Calculated properties

With HSEsol, we obtain for In₆LuScO₂ (#225) (on the lattice of Y6LuScO2) a density of states N(E) averaged over approximately E_F ± 0.2 eV of 0.617 states/eV per atom.

With DFT (LDA), we obtain for Mg₂SiO₄ (dimagnesium silicate) (#164) a mean atomic volume of 10.2 A^3/atom. In the lab, Mg2SiO4 (Pnma) shows a volume of 10.37 Å³/atom (diffraction).